Task: estimate the N12 result for monoclinic In5P4Sb (#8).
Answer: mean atomic volume 26.6 Å³/atom

Task: estimate the PBEsol result for orthorhombic CuKS (#63).
Answer: mean atomic volume 21.0 Å³/atom

Q: What does PBEsol give for TiCo2Pt (P4/mmm) (-0.75% biaxial strain in the (001) plane) (remark: doubtful: the cells may be in different spin or electronic states, so their differences needn't come from the stated change)?
A: The mean atomic volume is 12.2 Å³/atom.

Task: estimate the HSE12 result for RuCoNiAl3 (P4mm) (-1% biaxial strain in the (001) plane).
Answer: mean atomic volume 11.9 Å³/atom

Q: What does AM05 give for hexagonal Al5Si (#189)?
A: The mean atomic volume is 15.7 Å³/atom.

Q: What does PBEsol give for Ag2CO3 (P21/m) (at 7.5 GPa)?
A: The mean atomic volume is 11.1 Å³/atom.
As measured, Ag2CO3 (P21/m) at ambient pressure has a volume of 12.57 Å³/atom (diffraction).

Task: estimate the PBEsol result for orthorhombic HgLuOS (#67).
Answer: mean atomic volume 18.2 Å³/atom

Task: estimate the PET-MAD-S 1.6 (machine-learned potential) result for tetragonal Zn6AuPdIr4 (#139).
Answer: mean atomic volume 13.9 Å³/atom

Q: What does PBEsol give for In3GaO6 (R3)?
A: The mean atomic volume is 11.9 Å³/atom.

Q: What does LDA give for TiTa2V3C3 (P3m1)?
A: The mean atomic volume is 11.7 Å³/atom.

Task: estimate the HSE06 result for orthorhombic PdBa2O3 (#71).
Answer: mean atomic volume 17.4 Å³/atom
Experimentally, it has a volume of 17.39 Å³/atom (diffraction).

Q: What does LDA give for monoclinic KHClI (#6) (under an applied pressure of 8 GPa)?
A: The mean atomic volume is 21.1 Å³/atom.